r2SCAN meta-GGA gives CaV2O6 (space group C2/m) a total (electronic + ionic) dielectric constant of 11.2. In the lab, it shows a static permittivity of 10.2 (powder, microwave dielectric measurement).
HSE06 hybrid DFT gives cubic W-Ni compound WNi$_{3}$ (space group Pm-3n, #223) a ν (Hill average) of 0.369.
vdW-DF-cx predicts that hexagonal YPt$_{6}$B$_{2}$ (yttrium platinum boride) (space group P6/mmm, #191) (fixed CaPt$_{6}$B$_{2}$ cell) has a calculated E$_{gap}$ of 0.00 eV.
PET-OMAD-S (machine-learned potential) gives MgPb2SSe2 (space group P-3m1) a formation energy per atom of -0.76 eV atom⁻¹.
r2SCAN meta-GGA predicts that K4Cu4SeS3 (space group Imm2) (+1.2% biaxial strain in the (010) plane) has an atomic volume of 22.5 Å3/atom.
DFT (PBEsol) predicts that SnPb4Se2Te3 (space group R3m) has an atomic volume of 30.9 Å3/atom.
r2SCAN meta-GGA gives orthorhombic Li$_{5}$NBr$_{2}$ (space group Immm, #71) (at 4 GPa) a lattice parameter a of 3.802 Å, a b of 5.771 Å, a c lattice constant of 11.16 Å, a calculated density of 2.828 g/cc, a mean nearest-neighbour distance of 2.043 Å and a d$_{min}$(N–first shell) of 1.869 Å. As measured, Li5NBr2 (Immm) has a = 6.024, b = 11.796, c = 3.907 Å (powder X-ray diffraction, on the paper's own axes).
r2SCAN meta-GGA gives hexagonal Pt-In compound Pt$_{5}$In (space group P-62m, #189) (remark: without LO-TO splitting) an ω$_{max}$(Γ) of 175 cm⁻¹.
HSE06 hybrid DFT predicts that hexagonal lead monotelluride (space group P6$_{3}$/mmc, #194) (uniaxial strain ∥ [11-20]: -1.6%) has an average Poisson strain of 0.489 %.
HSE06 hybrid DFT predicts that trigonal ordered AlP$_{0.5}$Sb$_{0.5}$ (space group P3m1, #156) (uniaxial strain ∥ [11-20]: -1.5%) has a calculated E$_{gap}$ of 0.87 eV.
DFT (PBEsol) gives orthorhombic ordered W$_{0.75}$Mo$_{0.25}$ (space group Cmmm, #65) an electronic density of states near the Fermi level (within about 0.2 eV) of 0.493 states/eV per atom.
HSE06 hybrid DFT predicts that rhombohedral Rb$_{2}$InSbI$_{6}$ (space group R3, #146) (at 1 GPa) has a calculated minimum direct band gap of 0.684 eV.